orthorhombic CaGeO3 perovskite by DFT-r2SCAN => ε_∞ (r2SCAN) 4.08
thorium silicide (Th3Si2) [#127] by r2SCAN, quasi-harmonic to first order => α_V/3 at 300 K (r2SCAN) 8.0 ×10⁻⁶ K⁻¹, mean α_L (r²SCAN, 300–1000 K) 8.6 ×10⁻⁶ K⁻¹, r2SCAN Grüneisen parameter γ at 300 K 1.41
Cu2CdGeS4 [Pc] by r2SCAN+rVV10 (remark: without LO-TO splitting) => highest-frequency Γ mode without LO–TO splitting 382 1/cm [measured: Cu2CdGeS4 (Pmn21): highest zone-centre phonon 388 cm⁻¹ (powder, 295 K, micro-Raman)]
barium germanide (BaGe5) [#191] by DFT-r2SCAN => calculated density 6.06 g cm⁻³, E_coh 3.68 eV per atom, N(E_F) 0.322 per eV per atom
intermetallic TiCoNiBe3 [#187] by DFT-r2SCAN (remark: the magnetic order is undecided) => largest local moment 0.29 Bohr magnetons, saturation magnetization 0.13 T, absolute spin polarisation at the Fermi level 10 %, magnetic energy difference ΔE = E_other − E_FM (lowest-energy other order) 0.0 meV per magnetic atom
rubidium calcium tungsten oxide (Rb2Ca2W3O12) [#198] by DFT-r2SCAN => calculated density 4.28 g cm⁻³, energy relative to competing phases 47 meV atom⁻¹, E_coh 5.99 eV per atom
InGaS3 [Cmc21] by r2SCAN+rVV10 => total magnetic moment per atom 0.00 μB per atom
DySI [#59] by DFT-HSE06 (remark: 4f levels left out) => computed band gap 3.55 eV
H3OGeCl3 [#146] by DFT-HSE06 => computed band gap 4.03 eV
rubidium gallium oxide (RbGaO2) [#122] by DFT-r2SCAN => mean atomic volume 16.3 Å³/atom
Ba6Te4O12Br4 [#12] by r2SCAN+rVV10 => total magnetic moment per atom 0.00 μB per atom
tetragonal AgI [#129] by r2SCAN+D4 => minimum splitting between the top two valence bands near the VBM 0.00 eV, smallest principal effective mass of holes 0.72 m0, maximum eigenvalue of the hole effective-mass tensor 0.93 m0, splitting between the top two valence bands at the VBM 0.00 eV, electron effective mass averaged in the layer plane 0.25 m0
intermetallic Th2ReTc3 [#194] by DFT-r2SCAN => total magnetic moment per atom 0.00 μB per atom
MoAl3B8 [Cmmm] by DFT-r2SCAN => reflectivity at 58.4 nm (TDDFT) 42.1 %, reflectivity at 30.4 nm (TDDFT) 0.71 %, TD-DFT optical penetration depth δ_p at λ = 58.4 nm 9.2 nm, TD-DFT optical penetration depth δ_p at λ = 30.4 nm 33.2 nm
Cu2LuSe2I [#160] by DFT-HSE06 => enthalpy of formation -1.04 eV per atom
lithium magnesium cadmium phosphide (LiMgCd3P3) [#8] by r2SCANh => computed band gap 1.38 eV